{"compound": "Zr2Sn", "space_group": "I4/mmm, tetragonal", "method": "r2SCAN", "B0 [GPa]": 102}
{"compound": "GdNi2Ge2", "space_group": "I4/mmm, tetragonal", "method": "r2SCAN", "B0 [GPa]": 126}
{"compound": "Na3Sn4S8", "space_group": "C2/m, monoclinic", "method": "r2SCAN+rVV10", "B0 [GPa]": 35}
{"compound": "ordered AgInTe0.5Se1.5", "space_group": "C2, monoclinic", "method": "r2SCAN+rVV10", "B0 [GPa]": 51}
{"compound": "LaPrAl", "space_group": "P6_3/mmc, hexagonal", "method": "r2SCAN", "B0 [GPa]": 44}
{"compound": "monoclinic digallium triselenide", "method": "r2SCAN+rVV10", "B0 [GPa]": 38, "measured": "bulk modulus 51 GPa (powder, high-pressure X-ray diffraction)"}
{"compound": "Sc3RhC4", "space_group": "C2/m, monoclinic", "method": "r2SCAN", "B0 [GPa]": 190}
{"compound": "FePdF6", "space_group": "R-3, rhombohedral", "method": "r2SCAN+U", "B0 [GPa]": 35}
{"compound": "BiW7(P2O7)8", "space_group": "P-1, triclinic", "method": "r2SCAN+U", "B0 [GPa]": 57}
{"compound": "CaGaGe", "space_group": "P6_3/mmc, hexagonal", "method": "r2SCAN", "B0 [GPa]": 54}
{"compound": "EuIrIn2", "space_group": "Cmcm", "method": "r2SCAN", "B0 [GPa]": 76}
{"compound": "MgIrB", "space_group": "Pnma, orthorhombic", "method": "r2SCAN+rVV10", "B0 [GPa]": 185}
{"compound": "TiMn2Al5", "space_group": "P4/mmm, tetragonal", "method": "r2SCAN", "B0 [GPa]": 104}
{"compound": "Sn2(BF4)F3", "space_group": "Pnma, orthorhombic", "method": "r2SCAN+rVV10", "B0 [GPa]": 21}
{"compound": "sigma-phase Nb2Os", "method": "r2SCAN", "B0 [GPa]": 251}
{"compound": "TlCuTe", "space_group": "P2_1/m, monoclinic", "method": "r2SCAN+rVV10", "B0 [GPa]": 38}
{"compound": "TaAlGe", "space_group": "P3212", "method": "r2SCAN", "B0 [GPa]": 156}
{"compound": "La3Ni6Al2", "space_group": "Im-3m, cubic", "method": "r2SCAN", "B0 [GPa]": 83}
{"compound": "CsYHgTe3", "space_group": "Cmcm, orthorhombic", "method": "r2SCAN+rVV10", "B0 [GPa]": 22}
{"compound": "hexagonal GeSb4Te7", "space_group": "P-3m1", "method": "r2SCAN+D4", "B0 [GPa]": 31}
{"compound": "Pd2S", "space_group": "Pnma, orthorhombic", "method": "r2SCAN", "B0 [GPa]": 65}
{"compound": "Y11Mg9Co4", "space_group": "Cmmm", "method": "r2SCAN", "B0 [GPa]": 48}
{"compound": "hafnium indium carbide MAX phase", "method": "r2SCAN", "B0 [GPa]": 139}
{"compound": "RbAs", "space_group": "P2_12_12_1, orthorhombic", "method": "r2SCAN+rVV10", "B0 [GPa]": 18}
{"compound": "Mg3Se2S", "space_group": "P-3m1, trigonal", "method": "r2SCAN", "B0 [GPa]": 70}
{"compound": "rhodium diarsenide (RhAs2)", "space_group": "P2_1/c, monoclinic", "method": "r2SCAN+rVV10", "B0 [GPa]": 152}
{"compound": "AgGa2AsSe2", "space_group": "I-4m2", "method": "r2SCAN+rVV10", "B0 [GPa]": 64}
{"compound": "LaNi2Si2", "space_group": "I4/mmm, tetragonal", "method": "r2SCAN", "B0 [GPa]": 123}
{"compound": "LaIr5", "space_group": "P6/mmm", "method": "r2SCAN", "B0 [GPa]": 239}
{"compound": "6R-calcium digermanide", "method": "r2SCAN+rVV10", "B0 [GPa]": 59}
{"compound": "Ca7GeRu16O48", "space_group": "Cm, monoclinic", "method": "PBEsol", "B0 [GPa]": 87}
{"compound": "Y5Re2O12", "space_group": "C2/m, monoclinic", "method": "r2SCAN", "B0 [GPa]": 178}